compound & symmetry & theory & B_0 [GPa] & observed \\
\hline
CuAu-ordered GaAs0.5P0.5 & - & GFN1-xTB (tight binding) & 63 & - \\
ordered Sc0.75Al0.25N & Pm-3m & DFT (LDA) & 229 & - \\
Zn3STe2 & C222 & Stillinger-Weber (force field) & 82 & - \\
GeSi3 & C2/m & GFN1-xTB (tight binding) & 81 & - \\
In2Ga4P3As3 & Cm & DFT-PBE & 63 & - \\
In5Al2As5Sb2 & R3m & SevenNet-0 (machine-learned potential) & 44 & - \\
HfWN2 & P-6m2 & SevenNet-l3i5 (machine-learned potential) & 374 & - \\
TaVN2 & P-6 & PET-OMat-S (machine-learned potential) & 288 & - \\
In3Al2AsP4 & Cm & SevenNet-0 (machine-learned potential) & 64 & - \\
Si8Ge7C & Pm & PET-MAD-S 1.6 (machine-learned potential) & 85 & - \\
Sn4Hf3GeN8 & Pm & PET-OMat-S (machine-learned potential) & 79 & - \\
ZrPtSi2 & Pmn21 & MACE-MPA-0 (machine-learned potential) & 150 & - \\
rock-salt HfN & Fm-3m & WC & 286 & bulk modulus = 306 GPa (rock salt) \\
FeCoPtNi & Pmmm & PET-OMat-S (machine-learned potential) & 179 & - \\
B2 ScRu & - & DFT-PBEsol & 156 & - \\
Cd2Hg2ZnTe5 & R3m & rev-vdW-DF2 & 35 & - \\
Li4Na3AgS4 & P-43m & DFT-PBE & 37 & - \\
CdHgZn2Se3S & Pm & DFT-PBEsol & 58 & - \\
Zn7CdS4Se3Te & Pm & PET-OMAD-S (machine-learned potential) & 64 & - \\
ilmenite-type calcium metastannate & - & DFT-PBE & 121 & CaSnO3 (Pnma): bulk modulus = 166 GPa (powder, ultrasonic interferometry) \\
ordered Sc0.8Al0.2N & C2/m & DFT-PBEsol & 217 & - \\
Li8PNH2 & I-4 & DFT-PBEsol & 37 & - \\
Mo3Fe3Al2C2 & P-4m2 & MACE-MPA-0 (machine-learned potential) & 227 & - \\
Ti6CN5 & C2/m & SevenNet-0 (machine-learned potential) & 281 & - \\